Simulation summary

Crystal  Space group  System  Method  Remark  Result  experiment
AgRuO(PO4)  #62  -  r2SCAN+rVV10  -  net magnetization 0.00 μB/atom  -
LaTi6O12  #12  -  hybrid DFT (HSE06)  -  net magnetization 0.05 μB/atom  -
Ti2CrMn  #225  -  DFT (r2SCAN)  -  net magnetization 0.68 μB/atom  -
(10-14)-oriented K2Sb2Te3 surface  #166  -  r2SCAN+rVV10  perhaps lowered by a distortion  E_surf 0.03 J/m2  -
BaSe  #71  -  hybrid DFT (HSE06)  -  calculated bandgap energy 2.30 eV  BaSe (Fm-3m): band gap = 3.58 eV
CuCdSi3As5  #1  spin polarization neglected  r2SCAN+rVV10  -  volume 21.6 A^3/atom  -
Fe11O16  #36  -  r2SCAN+U  -  net magnetization 0.52 μB/atom  -
AcTaO4  #15  -  DFT (r2SCAN)  -  modulus of elasticity in shear 45 GPa; tensile modulus 117 GPa  -
(102)-oriented LuYCo2C2 surface  #47  -  DFT (r2SCAN)  -  work function 2.84 eV  -
Ti3Cu3Sb4  #14  -  r2SCAN+rVV10  -  enthalpy of formation -0.33 eV atom⁻¹  -
Ba3RuP3  #2  -  DFT (r2SCAN)  -  theoretical density 4.75 g/cm3; signed distance to the hull of all other phases (positive above) 80 meV/atom; crystal binding energy relative to isolated atoms 4.35 eV atom⁻¹; Fermi-level density of states 0.12 per eV per atom  -
TiV2S7  #59  -  r2SCAN+rVV10  -  enthalpy of formation -1.07 eV atom⁻¹  -
In2SnO5  #2  spin polarization neglected  r2SCAN+rVV10  -  volume 12.5 A^3/atom  -
V2MoO5  C2/c  -  r2SCAN+U  -  volume 10.6 A^3/atom  -
zinc-blende MnSe  -  -  r2SCAN+rVV10  -  theoretical density 4.54 g/cm3; crystal binding energy relative to isolated atoms 3.99 eV atom⁻¹  MnSe (Fm-3m): density = 5.55 g/cm³ (288 K); MnSe (α, Fm-3m): cohesive energy = 697.5 kJ/mol (298 K, mass spectrometry)
(301)-oriented Ba4Bi2Te surface  #122  -  DFT (r2SCAN)  -  E_surf 0.53 J/m2  -
Ba2PdMoTe4  #176  -  DFT (r2SCAN)  -  enthalpy of formation -1.05 eV atom⁻¹  -
NbPd3Te3  #11  -  r2SCAN+rVV10  -  volume 23.2 A^3/atom  -
Co2TiIn  #194  -  DFT (r2SCAN)  -  net magnetization 0.00 μB/atom  -
Zn3MnVN4  #31  -  DFT (r2SCAN)  -  volume 11.9 A^3/atom  -
Sr2HgTl  #225  -  r2SCAN+rVV10  -  energy released on N2 uptake 1.94 eV per molecule  -
Li6Mn2ON2S  Pc  -  DFT (r2SCAN)  -  calculated bandgap energy 1.10 eV  -
ScFeC  #131  double counting: fixed, bands: r2scan, kelvin: 600  r2SCAN+DMFT at 600 K with a fixed double counting, paramagnetic  -  DMFT bandgap E_g in the PM phase 0.0 eV; largest long-time local moment (z component, paramagnetic DMFT) 0.72 μB; largest instantaneous local magnetic moment along one axis from DMFT 1.84 μB  -
(11-24)-oriented FeCuGa surface  #194  -  DFT (r2SCAN)  -  work function 4.57 eV  -